Computed values

[HSE06] ordered Hg0.5Zn0.5Se0.5S0.5 (R3m): calculated band gap = 0.76 eV
[HSE06] Ta2Mn4O9 (P-3c1): calculated band gap = 4.04 eV [experimental value: band gap 3.5 eV (powder, UV-vis diffuse reflectance)]
[HSE06] Ta2Zn4O9 (P-3c1): calculated band gap = 4.78 eV
[HSEsol] Ge3Te4 (C2/m): calculated band gap = 0.00 eV
[HSE06] HgLi2O2 (I4/mmm): calculated band gap = 2.29 eV
[r2SCAN] W2Sr5N7 (P-1): calculated band gap = 1.61 eV
[DD-RSH-CAM with spin-orbit coupling] AlGaO3 (Pna2_1): calculated band gap = 7.18 eV [experimental value: AlGaO3 (alloy, R-3c): band gap 6.45 eV (film, XPS energy-loss onset)]
[HSE06] VLiCl4 (P2/c): calculated band gap = 2.59 eV
[r2SCAN] Sn2Te5 (C2/m): calculated band gap = 0.54 eV
[HSE06] Ta2Sr3O8 (C2/c): calculated band gap = 5.67 eV
[r2SCAN] Co3HfB2 (P6/mmm): calculated band gap = 0.00 eV
[HSE06] ordered AlSb0.75As0.25 (P-43m): calculated band gap = 1.42 eV
[HSE06] MoCa3O6 (P2_1/c): calculated band gap = 3.81 eV
[HSE06] ordered AlAs0.5P0.5 (P-4m2): calculated band gap = 1.91 eV
[r2SCAN] Zn2MgTe3 (Cc): calculated band gap = 2.15 eV
[r2SCAN] SrPrIr4 (F-43m) (remark: 4f levels left out): calculated band gap = 0.00 eV
[DD-r²SCANH with spin-orbit coupling] yttrium monoaluminate perovskite: calculated band gap = 8.64 eV
[DD-RSH-CAM with spin-orbit coupling] Ga3In2As3S3 (Pmm2): calculated band gap = 1.88 eV
[HSEsol] CuPbAsO4 (P-1): calculated band gap = 3.38 eV
[DD-RSH-CAM] high-temperature clinoenstatite (MgSiO3) (C2/c): calculated band gap = 9.08 eV [experimental value: MgSiO3 (enstatite, Pbca): band gap 8.8 eV (300 K, normal-incidence specular reflectance)]
[HSE06] NbScCa2O6 (P2_1/c): calculated band gap = 4.91 eV
[HSE06] AlSiCN (Pca2_1): calculated band gap = 4.30 eV
[r2SCAN] ZrBa6O8 (Fm-3m): calculated band gap = 3.02 eV
[DD-RSH-CAM with spin-orbit coupling] Mg3Te2Se (Cc): calculated band gap = 3.71 eV
[DD-r²SCANH with spin-orbit coupling] Nb2Ba4O9 (P-3c1): calculated band gap = 6.05 eV
[r2SCAN] PrNaO2 (I4_1/amd) (remark: 4f levels left out): calculated band gap = 3.91 eV
[HSE06] AlZn2AgS4 (I-42m): calculated band gap = 3.10 eV
[DD-RSH-CAM with spin-orbit coupling] Al2SeS2 (I41md): calculated band gap = 4.61 eV
[r2SCAN] Sc5BS4 (I4/m): calculated band gap = 0.00 eV
[HSE06] phenakite-type lithium orthomolybdate: calculated band gap = 5.95 eV
[HSE06] ordered Ba0.8Sr0.2HfO3 (R-3m): calculated band gap = 5.21 eV
[r²SCAN+U] spinel magnesium cobaltite: calculated band gap = 2.83 eV